DFT results

GGA-PBEsol predicts that C2N2TiW3 (P3m1) (under uniaxial strain of +1.6% in the [1-100] direction, other dimensions fixed) has a mean nearest-neighbour distance of 2.163 Å, a shortest center-to-vertex distance in the W coordination polyhedron of 2.138 Å and a longest W bond length in the first coordination shell of 2.228 Å.

r²SCAN predicts that Hg3SSeTe (P3m1) has a V/N of 30 Å³/atom.

PET-MAD-S 1.6 (machine-learned potential) predicts that C2MoZr (P4/mmm) (with the lattice vectors of TaMoC2) has an elastic constant C44 of 103.2 GPa, a Poisson's ratio (Voigt–Reuss–Hill average) of 0.323, a polycrystalline longitudinal sound velocity of 8.130 km/s, a transverse elastic wave velocity in the polycrystal of 4.161 km/s and a Debye characteristic temperature from elastic data of 629.1 K.

GFN1-xTB (tight binding) predicts that indium(III) phosphide (ε_biax = -3% in the (001) plane) has a lowest zone-center optical phonon frequency (negative if imaginary) of 343.2 cm^-1.

r²SCAN predicts that SnMoSe4 (P3m1) (on the lattice of SnMoS4) (remark: doubtful) has a mean density of states in a window of roughly ±0.2 eV centred on EF of 0.170 states/eV per atom.

MACE-MPA-0+D3(BJ) (machine-learned potential) predicts that elpasolite dipotassium sodium hexafluoroaluminate (ε_biax = +1.5% in the (111) plane) has a V/N of 14 Å³/atom. When unstrained K2NaAlF6 (Fm-3m) is measured, the volume is 13.36 Å³/atom (diffraction).

rev-vdW-DF2 predicts that NaCl-type gallium(II) telluride has a V/N of 25 Å³/atom. In experiments on GaTe (C2/m), the volume is 29.94 Å³/atom (diffraction).

GGA-PBE gives hexagonal InNi2 (pressurized to 2 GPa) (remark: doubtful: the average over energy may be far from the value at the Fermi level itself, and can even change the other way) a mean density of states in a window of roughly ±0.2 eV centred on EF of 0.648 states/eV per atom.

GGA-PBE gives dinickel germanide (P63/mmc) a V/N of 12 Å³/atom.

HSE06 gives ordered W0.5Mo0.5Se1.5Te0.5 (P3m1) (under uniaxial strain of -2.4% in the [0001] direction, other dimensions fixed) a calculated direct band gap of 1.841 eV.

PBE+D3(BJ) predicts that ordered GaSe0.75S0.25 (P3m1) has a heat of formation of -0.6 eV atom⁻¹.

GGA-PBEsol predicts that CaGeMg (F-43m) has a Poisson's ratio (Voigt–Reuss–Hill average) of 0.218, a polycrystalline longitudinal sound velocity of 5.338 km/s, a transverse elastic wave velocity in the polycrystal of 3.205 km/s and a Debye characteristic temperature from elastic data of 360.0 K.

GGA-PBE gives O5SnW (Pm) a calculated direct band gap of 1.056 eV.

RPBE predicts that AgCo (R-3m) (spin-paired calculation) (remark: doubtful) has a mean density of states in a window of roughly ±0.4 eV centred on EF of 2.077 states/eV per atom.

HSE06@PBE gives 3R-molybdenum ditelluride (R3m) a calculated direct band gap of 1.531 eV. Experiment gives MoTe2 (P63/mmc) a smallest direct gap of 1.06 eV (roughly, as the A exciton's energy, at an unstated temperature, by spectroscopic ellipsometry, on exfoliated multilayer flakes).

HSE06@PBE gives cesium hexafluoroarsenate (R-3) a calculated direct band gap of 8.334 eV.